DFT results

At the r2SCAN+D3(BJ)-ATM level, the Ti-Pt compound Ti8Pt (I4/mmm, #139) shows a formation enthalpy of -0.20 eV atom⁻¹. According to HSE06, Cd3Hg2ZnS6 (P3m1) has a calculated smallest direct gap of 1.294 eV. According to Stillinger-Weber (force field), cadmium selenide (CdSe) (P4_2/mnm, #136) ((100) biaxial strain, ε = +1.5%) has a volume per atom of 30.6 A^3/atom. In the lab, unstrained CdSe (P63mc) shows a volume of 28.05 Å³/atom (diffraction). According to PBEsol, ordered YIn0.5Al0.5N2 (C2/m, #12) has a calculated smallest direct gap of 1.873 eV. According to PBEsol, the La-Cd-Pb compound LaCdPb (P6_3mc, #186) has a density of states N(E) averaged over approximately E_F ± 0.2 eV of 0.683 states/eV per atom, a Voigt–Reuss–Hill shear modulus of 28.53 GPa, a modulus of elasticity (Hill average) of 72.83 GPa, an elastic stiffness coefficient c11 of 94.45 GPa, an elastic stiffness coefficient c12 of 44.57 GPa and an elastic stiffness coefficient c13 of 37.16 GPa. According to r²SCAN, ordered Sn1.5Si1.5Pb (P3m1, #156) (P = 1 GPa) has a calculated band gap of 0.00 eV. According to optB88-vdW, GeSe (P6_3/mmc, #194) ((10-10) biaxial strain, ε = +2.4%) has a density of states N(E) averaged over approximately E_F ± 0.2 eV of 0.187 states/eV per atom and an average v_F of 4.328 10⁵ m/s. At the HISS level, the Mg-Hf-Ti-Ag compound Mg3HfTi2Ag6 (Cmmm, #65) (uniaxial strain ε = -2% along [100]) shows a density of states N(E) averaged over approximately E_F ± 0.4 eV of 0.394 states/eV per atom, a DOS spin polarization near E_F of 7.57 % and a maximum atom-resolved spin moment of 1.300 Bohr magnetons. According to PBEsol, Ag (Pm-3n, #223) has a volume per atom of 17.2 A^3/atom. When Ag (Fm-3m) is measured, the volume is 17.05 Å³/atom (293 K, diffraction). According to PBEsol, LaFeSn2 (Cmcm) has a formation enthalpy of -0.41 eV atom⁻¹. According to PET-OMAD-S (machine-learned potential), tungsten gallium carbide (W2GaC) (R3m, #160) has an elastic stiffness coefficient c44 of 131.8 GPa, a VRH Poisson's ratio of 0.398, a longitudinal sound velocity v_l (polycrystalline) of 4.189 km s⁻¹, a polycrystalline shear wave velocity of 1.725 km s⁻¹ and a Debye temperature Θ_D from the average sound velocity of 247.8 K. According to PET-OMAD-S (machine-learned potential), the Mg-Zr-Ga compound MgZrGa6 (C2/m, #12) (C2/m-type ordering) has a bulk modulus of 79 GPa. According to rVV10, ZrMo2Se4Te2 (Cm) (+1.5% biaxial strain in the (010) plane) has a density of states N(E) averaged over approximately E_F ± 0.2 eV of 0.509 states/eV per atom, an energy relative to the unstrained structure of 2.714 meV atom⁻¹ and a direction-averaged in-plane stress σ_ip (positive for tension) of 1.183 GPa. According to OFR2, UCo2Ge2 (I4/mmm) (+2.4% biaxial strain in the (001) plane) (remark: doubtful: the run may have ended in a false, metastable or unconverged electronic or spin state) has a magnetic moment of 0.05 μB per atom. At the GAM level, cesium zinc iodide (CsZn2I5) (C2, #5) (remark: without LO-TO splitting) shows a highest phonon wavenumber at q = 0 (without LO–TO splitting) of 184 cm⁻¹. At the HSE06 level, ordered Ba1.5Sr0.5Ti2O5 (I4/mmm, #139) shows a formation enthalpy of -2.96 eV atom⁻¹. At the r²SCAN level, the Fe-Cu-Co-Al compound FeCu4CoAl6 (Amm2, #38) shows a density of states N(E) averaged over approximately E_F ± 0.4 eV of 0.403 states/eV per atom. According to OFR2, VMnAl2 (P4/mmm) has a magnetic moment of 0.57 μB per atom. At the r²SCAN level, the Cr-Ni compound Cr3Ni (Pm-3n, #223) ((001) biaxial strain, ε = -0.5%) shows a ρ_calc of 8.159 g/cm3, an average distance from each atom to its closest neighbor of 2.280 Å, a distance from nickel to the closest atom in its first coordination shell of 2.475 Å, a d_max from Ni to its first coordination shell of 2.489 Å and an ε_zz (z normal to the (001) plane) of 0.324 %. At the HSE06 level, nickel telluride (Ni2Te) (P6_3/mmc, #194) shows a calculated band gap of 0.00 eV. According to HSEsol, RbBiCl6 (R-3m) (on the lattice of CsBiCl6) has a calculated smallest direct gap of 1.924 eV. At the PBEsol level, rubidium gold copper telluride (Rb2AuCuTe2) (C2/m, #12) shows a formation enthalpy of -0.57 eV atom⁻¹. At the r2SCAN-L level, Nb3Al2 (P4/mbm) (at 5 GPa) shows a density of states N(E) averaged over approximately E_F ± 0.2 eV of 0.392 states/eV per atom. At the r²SCAN level, zinc molybdenum oxide (Zn2MoO4) (C2/c, #15) (uniaxial strain ε = +1.2% along [010]) shows a d_max from Mo to its first coordination shell of 1.881 Å and an average transverse strain of -0.215 %.